Calculated properties

crystal & symmetry & case & theory & volume [A^3/atom] & observed \\
\hline
SrY4Ge3Si2O17 & P21/m & - & HSE06 hybrid DFT & 13.8 & - \\
beta-brass (CuZn) & Pm-3m & - & r²SCAN+rVV10 & 12.3 & volume = 12.77 Å³/atom (diffraction) \\
MgVO2 & #99 & - & r²SCAN+U & 9.8 & - \\
Na2Li2SrBi2 & #166 & - & HSE06+D3 & 25.5 & - \\
β1-Cu3Al & - & - & r2SCAN meta-GGA & 12.1 & - \\
MgCd3Si4P8 & #81 & - & HSEsol & 20.7 & - \\
SmCuO3 & #167 & - & r²SCAN+U & 11.0 & - \\
Fe2PdF6 & P42/mnm & - & r²SCAN+U & 12.8 & - \\
CaBeSi & #194 & - & r2SCAN meta-GGA & 19.0 & - \\
CdAu2SnS4 & P-1 & - & HSEsol & 23.2 & - \\
Ba2OSe & Pnma & - & r²SCAN+rVV10 & 28.6 & - \\
BaNiO3 & #62 & no spin & r²SCAN+U & 13.2 & BaNiO3 (P63mc): volume = 13.20 Å³/atom (diffraction) \\
Y3Au3BiSb3 & #161 & - & r²SCAN+rVV10 & 24.4 & - \\
AcCdIn & #186 & - & r²SCAN+rVV10 & 30.0 & - \\
PdAu2Si2Se6 & Pbam & - & r²SCAN+rVV10 & 25.1 & - \\
Ti3Ir2PtBe6 & #71 & - & r2SCAN meta-GGA & 11.4 & - \\
CaAl2O4 & #146 & - & r2SCAN meta-GGA & 19.0 & CaAl2O4 (P21/c): volume = 12.76 Å³/atom (diffraction) \\
TaTe & P-6m2 & - & r2SCAN meta-GGA & 21.4 & - \\
Ba3GeO4 & #31 & - & r²SCAN+rVV10 & 19.8 & - \\
Ba8CdSnSb6O24 & #119 & - & r²SCAN+rVV10 & 14.7 & - \\
Cs4SeCl2 & #65 & - & r²SCAN+rVV10 & 48.3 & - \\
FeCoSi4 & #64 & - & r2SCAN meta-GGA & 12.5 & - \\
Zr8Tc & #12 & - & r2SCAN meta-GGA & 22.2 & - \\
Zr10Sn3Te3 & P-62m & no spin & r²SCAN+rVV10 & 22.5 & - \\